{"compound": "Pd2ZrGa", "space_group": "Fm-3m", "method": "RPBE", "lattice constant a [Å]": 6.508, "experiment": "a = 6.375 Å (polycrystal, powder XRD)"}
{"compound": "AlC3Nb4", "space_group": "#194", "method": "HSEsol", "lattice constant a [Å]": 3.111, "lattice constant c [Å]": 24.005, "experiment": "a = 3.13, c = 24.121 Å (powder, X-ray diffraction)"}